{"formula": "CdZn2S3", "sg": "P3m1", "case": "-1.5% uniaxial strain along [11-20]", "xc": "DFT (LDA)", "computed smallest direct gap [eV]": 1.228}
{"formula": "InAlN2", "sg": "I-42d", "xc": "DFT-PBE", "computed smallest direct gap [eV]": 1.295, "expt.": "Al0.5In0.5N (alloy, wurtzite, P63mc): optical gap = 2.56 eV (film, sputtered on sapphire, degenerate n-type 10^20-10^21 cm-3, Burstein-Moss shifted)"}
{"formula": "lead hafnium titanium oxide Pb2HfTiO6", "sg": "P4/mmm", "xc": "PW91", "computed smallest direct gap [eV]": 1.681}
{"formula": "ordered Sn0.5Si0.5O2", "sg": "P2", "xc": "HSEsol", "computed smallest direct gap [eV]": 4.360}
{"formula": "barium lead zirconium oxide BaPbZr2O6", "sg": "Pmm2", "case": "+2% biaxial strain in the (001) plane", "xc": "PW91", "computed smallest direct gap [eV]": 3.244}
{"formula": "SiO2", "sg": "P6_222", "xc": "DFT (LDA)", "computed smallest direct gap [eV]": 5.587, "expt.": "SiO2 (P42/mnm): optical gap = 8.75 eV (single crystal, 290 K, optical absorption threshold)"}
{"formula": "SbOBr", "case": "atomically thin sheet", "xc": "DFT-HSE06", "computed smallest direct gap [eV]": 3.776}
{"formula": "CuPt-ordered GaP0.5As0.5", "xc": "r2SCAN0", "computed smallest direct gap [eV]": 2.790, "expt.": "GaP0.5As0.5 (alloy, F-43m): smallest direct gap = 2.04 eV (polycrystal, 1e+17 carriers per cm³, 300 K, electroreflectance)"}
{"formula": "2H-SiC", "sg": "P6_3mc", "case": "-1% uniaxial strain along [1-100]", "xc": "HSE06@PBE", "computed smallest direct gap [eV]": 5.044, "expt.": "unstrained SiC (cubic, F-43m): smallest direct gap = 6.0 eV (300 K)"}
{"formula": "Na2LaYO4", "sg": "C2/m", "xc": "HSE06@PBE", "computed smallest direct gap [eV]": 5.696}
{"formula": "monoclinic ZrO2", "sg": "P2_1/c", "xc": "HSE06@PBE", "computed smallest direct gap [eV]": 5.748, "expt.": "smallest direct gap = 5.3 eV (monoclinic, electron energy loss spectroscopy)"}
{"formula": "bridgmanite (MgSiO3)", "sg": "Pnma", "xc": "HSE06@PBE", "computed smallest direct gap [eV]": 8.288, "expt.": "MgSiO3 (enstatite, Pbca): band gap = 8.8 eV (300 K, normal-incidence specular reflectance)"}
{"formula": "GeSi5", "sg": "P3m1", "xc": "revPBE", "computed smallest direct gap [eV]": 1.401}
{"formula": "Li2CaSiO4", "sg": "I-42m", "xc": "HSE06@PBE", "computed smallest direct gap [eV]": 7.733}
{"formula": "cubic perovskite PbSnO3", "xc": "DFT-HSE06", "computed smallest direct gap [eV]": 3.805, "expt.": "PbSnO3 (Fd-3m): band gap = 2.8 eV (powder, UV-vis diffuse reflectance)"}
{"formula": "zirconium bromide ZrBr4", "sg": "P2/c", "case": "on the lattice of ZrCl4", "xc": "TPSS", "computed smallest direct gap [eV]": 2.493}
{"formula": "Rb2Mg8YLuSb8", "sg": "C2/m", "case": "-2% biaxial strain in the (001) plane", "xc": "DFT-PBEsol", "remark": "doubtful: the gap is so narrow that the bands may be crossed or inverted", "computed smallest direct gap [eV]": 0.420}
{"formula": "GeTiO3", "sg": "Amm2", "xc": "GW (G₀W₀@PBE)", "computed smallest direct gap [eV]": 4.204}
{"formula": "LiLaSn2O6", "sg": "I-42m", "xc": "HSE06@PBE", "computed smallest direct gap [eV]": 3.445}
{"formula": "GeSb2Se2Te2", "case": "sheet, -0.75% uniaxial strain along a shortest lattice vector", "xc": "HSE06@PBE", "computed smallest direct gap [eV]": 1.035}
{"formula": "CsCdI2Br", "sg": "Pmmm", "case": "-1.2% uniaxial strain along [010]", "xc": "HSE06@PBE", "computed smallest direct gap [eV]": 2.289}
{"formula": "PbCdSSe", "sg": "R3m", "case": "+1% uniaxial strain along [0001]", "xc": "DFT (LDA)", "computed smallest direct gap [eV]": 0.822}
{"formula": "1T-SnS2", "case": "-3% uniaxial strain along [11-20]", "xc": "GW (G₀W₀@PBE)", "computed smallest direct gap [eV]": 2.566, "expt.": "unstrained SnS2 (CdI2 type, P-3m1): smallest direct gap = 2.88 eV (single crystal, forbidden direct transitions, optical absorption)"}
{"formula": "Cs3Bi", "sg": "Fm-3m", "case": "at 2 GPa", "xc": "PBE+D3(BJ)", "computed smallest direct gap [eV]": 1.093}